| Crystal | Space group | System | Theory | Result | measured |
|---|---|---|---|---|---|
| Ga2NAs | Pmn21 | - | r2SCAN meta-GGA | cell parameter a 3.591 Å; b-axis length 7.314 Å; c-axis lattice parameter 4.969 Å; crystallographic density Dx 5.811 g/cm³; average nearest-neighbor distance 2.072 Å; minimum interatomic distance 1.966 Å | - |
| Ga2TeSe | P63mc | - | r2SCAN+D3(BJ) | cell parameter a 3.921 Å; c-axis lattice parameter 16.53 Å | - |
| β-magnesium chloride | - | +1% biaxial strain in the (0001) plane | rVV10 | cell parameter a 3.693 Å; c-axis lattice parameter 5.732 Å | unstrained MgCl2 (P-3m1): a = 3.641, c = 5.927 Å (diffraction) |
| LiNbO3-type zinc metastannate | R3c | Al_{Sn} center, 1/8 substitution | r2SCAN meta-GGA | cell parameter a 5.227 Å; c-axis lattice parameter 13.95 Å; ⟨dNN⟩ (dopant site, 6-fold coordination) 1.957 Å; relative change in mean atomic volume -2.133 % | - |